{"formula": "brownmillerite Sr₂In₂O₅", "sg": "Ima2, no. 46", "case": "ε_biax = -1.2% in the (100) plane", "xc": "SCAN+rVV10", "calculated lowest direct bandgap [eV]": 1.300}
{"formula": "Ti₄Ni₄In₂BiSb", "sg": "I-4, no. 82", "case": "ε_biax = -1.5% in the (001) plane", "xc": "HSEsol", "calculated lowest direct bandgap [eV]": 0.570, "energy relative to the unstrained structure [meV/atom]": 6.652, "⟨σ∥⟩ (tension positive) [GPa]": -4.321}
{"formula": "wurtzite BP", "sg": "P6₃mc, no. 186", "case": "-1.6% uniaxial deformation along [0001]", "xc": "LDA", "calculated lowest direct bandgap [eV]": 2.640, "observed": "BP (F-43m): smallest direct gap = 4.25 eV (film, photo- and electroreflectance)"}
{"formula": "SrZnAsI", "sg": "R-3m, no. 166", "xc": "HISS", "calculated lowest direct bandgap [eV]": 1.517}
{"formula": "MgIn₂SnAs₄", "sg": "I-42m, no. 121", "case": "under 1 GPa", "xc": "PBEsol", "calculated lowest direct bandgap [eV]": 0.204}
{"formula": "BaLaCl5", "sg": "C2/c", "xc": "HSE06", "calculated lowest direct bandgap [eV]": 5.684}
{"formula": "Ge₄STe₃", "sg": "C2/m, no. 12", "xc": "LDA", "calculated lowest direct bandgap [eV]": 0.376}
{"formula": "Sn3S2Se4", "sg": "P-3m1", "xc": "HSE06+D3(BJ)", "calculated lowest direct bandgap [eV]": 1.639}
{"formula": "scheelite-type ScVO₄", "case": "ε_biax = -0.75% in the (001) plane", "xc": "HSE06", "calculated lowest direct bandgap [eV]": 4.141, "energy relative to the unstrained structure [meV/atom]": 1.290, "⟨σ∥⟩ (tension positive) [GPa]": -2.711, "observed": "unstrained ScVO4 (I41/amd): optical gap = 3.49 eV (77 K, lowest band of the luminescence excitation spectrum)"}
{"formula": "BAlAs₂", "sg": "Pmm2, no. 25", "xc": "r²SCAN", "calculated lowest direct bandgap [eV]": 0.580}
{"formula": "KAuSe", "sg": "Cmcm, no. 63", "xc": "GW (G₀W₀@PBE)", "calculated lowest direct bandgap [eV]": 3.231}
{"formula": "BiNbO₄", "sg": "I4₁/a, no. 88", "xc": "HSE06", "calculated lowest direct bandgap [eV]": 4.253, "observed": "BiNbO4 (P-1): band gap = 3.36 eV (powder, diffuse reflectance)"}
{"formula": "3R-WSe₂", "sg": "R3m, no. 160", "case": "ε_biax = -0.5% in the (0001) plane", "xc": "RS-DDH", "calculated lowest direct bandgap [eV]": 2.082, "observed": "WSe2 (P63/mmc): smallest direct gap = 1.69 eV (as the energy of the A exciton, extrapolated to 0 K, by reflectance contrast spectroscopy, on a flake 20 nm thick)"}
{"formula": "YAgOSe", "sg": "R-3m, no. 166", "xc": "HSE06", "calculated lowest direct bandgap [eV]": 1.655}
{"formula": "MgPbSeS", "sg": "I4₁md, no. 109", "xc": "rSCAN", "calculated lowest direct bandgap [eV]": 1.522}
{"formula": "Na3As-type Li₃P", "xc": "TASK", "calculated lowest direct bandgap [eV]": 3.202}